Simulation summary

compound & space group & functional & remark & E$_{f}$ [eV per atom] & experiment \\
\hline
TaRePb2Si2 & C2/m & SevenNet-l3i5 (machine-learned potential) & - & 0.55 & - \\
trigonal ZrPtS$_{2}$Se$_{2}$ & P3m1 & optB88-vdW & doubtful: it includes the strain energy of another functional's geometry & -1.04 & - \\
TiSnS3Se & P3m1 & PET-OMat-S (machine-learned potential) & doubtful: it includes the strain energy of another functional's geometry & -0.54 & - \\
monoclinic W$_{4}$S$_{3}$Te$_{5}$ & Pm & vdW-DF-cx & doubtful: it includes the strain energy of another functional's geometry & -0.29 & - \\
rhombohedral CaIn$_{2}$ZrO$_{6}$ & R32 & r2SCAN meta-GGA & - & -2.49 & - \\
rhombohedral PbCdTe$_{2}$ & R3m & DFT-LDA & - & -0.18 & - \\
monoclinic Sn$_{3}$Ge$_{4}$Se$_{7}$ & C2/m & PET-OMat-S (machine-learned potential) & - & -0.30 & - \\
2H-TaS$_{2}$ & P6$_{3}$/mmc & PBE+D3(BJ) & - & -1.17 & formation enthalpy = -354 kJ/mol, or -1.223 eV/atom (powder, Kubaschewski's thermochemical tables) \\
tetragonal Al$_{5}$P$_{3}$As$_{2}$ & I$\bar{4}$m2 & PBEsol+D3(BJ) & - & -0.45 & - \\
monoclinic HfWS$_{4}$ & Pc & GGA-PBE & - & -0.79 & - \\
orthorhombic Fe$_{6}$Co$_{5}$Ni & Cmmm & GGA-PBE & - & -0.04 & - \\
cubic inverse perovskite Ca$_{3}$GeO & - & r2SCAN+rVV10 & - & -1.77 & - \\
RbCSeF3 & P21/c & GGA-PBEsol & - & -1.47 & - \\
monoclinic HfSn$_{2}$SiO$_{8}$ & Pm & MACE-MPA-0 (machine-learned potential) & - & -2.43 & - \\
trigonal Ga$_{3}$Al$_{3}$NSb$_{5}$ & P3m1 & DFT-LDA & - & -0.01 & - \\
orthorhombic HfGeTe$_{4}$ & Cmc2$_{1}$ & GGA-PBE & doubtful: it includes the strain energy of another functional's geometry & -0.46 & - \\